First-principles data

Experimentally, GaP (P63mc) has a band gap of 2.19 eV (nanostructure, film, 10 K, photoluminescence excitation). When a wurtzite GaP(11-20) slab (slab thickness = 3.8 Å) is calculated with rSCAN, the theoretical band gap is 2.24 eV.